DFT results

Task: estimate the QSGW result for rocksalt tin telluride (using the r²SCAN-relaxed structure).
Answer: calculated minimum direct band gap 0.39 eV
In experiments on it, the band gap is 0.18 eV (NaCl type, at L).

Q: What does BEEF-vdW give for tetragonal thallium indium diselenide in I4/mcm, tetragonal?
A: The calculated minimum direct band gap is 0.91 eV.
When it is measured, the smallest direct gap is 1.36 eV (TlSe type, single crystal, forbidden direct transition, extrapolated to zero pressure, optical absorption).

Q: What does G₀W₀@r²SCAN, plus r²SCAN's shift by spin-orbit coupling give for GaCd2AgS4 in Pmn2_1, orthorhombic (using the r²SCAN-relaxed structure)?
A: The calculated minimum direct band gap is 2.40 eV.
In the lab, GaCd2AgS4 (Pmn21) shows a band gap of 2.28 eV (single crystal, 297 K, optical absorption edge).

Q: What does BEEF-vdW give for beta-NaFeO2-type lithium thiogallate?
A: The calculated minimum direct band gap is 2.99 eV.
Experiment gives it a band gap of 4.15 eV (orthorhombic Pna21, single crystal, optical absorption).

Task: estimate the DFT-HSE06 result for TiOBr (titanium oxybromide) in Pmmn, orthorhombic (geometry from r2SCAN+U with rVV10 dispersion).
Answer: calculated minimum direct band gap 2.32 eV
As measured, it has a band gap of 1.65 eV (bulk).

Task: estimate the SCAN result for YAG (Y3Al5O12) in Ia-3d.
Answer: calculated minimum direct band gap 5.08 eV
In experiments on it, the optical gap is 6.2 eV (garnet, approximate, ultraviolet absorption).

Task: estimate the QSGW result for InF3 (indium fluoride) in R-3c, rhombohedral (using the r²SCAN-relaxed structure).
Answer: calculated minimum direct band gap 10.75 eV
As measured, it has a band gap of 8.2 eV.

Q: What does r²SCAN0 give for In2BP3O12 in P6_3/m, hexagonal?
A: The calculated minimum direct band gap is 7.45 eV.